WCrSn (I4/mmm) by r2SCAN → cell volume per atom 17.4 Å^3/atom
ilmenite-type zinc metagermanate (R-3) by r2SCAN+rVV10 → cell volume per atom 9.8 Å^3/atom
NdNi4B (Imma) by r2SCAN → cell volume per atom 12.6 Å^3/atom [lab value: volume = 12.88 Å³/atom (diffraction)]
La3Fe4Si2B2I (I-4m2), spin-paired calculation by r2SCAN → cell volume per atom 19.2 Å^3/atom
Na2CdO2 (I4/mmm) by r2SCAN → cell volume per atom 15.2 Å^3/atom
Gd2MgZrO6 (P21/c) by r2SCANh → cell volume per atom 12.4 Å^3/atom
BaLaMgTaO6 (R3) by HSE06 → cell volume per atom 13.2 Å^3/atom
Mn2FeN3 (P-3m1) by r2SCAN → cell volume per atom 10.6 Å^3/atom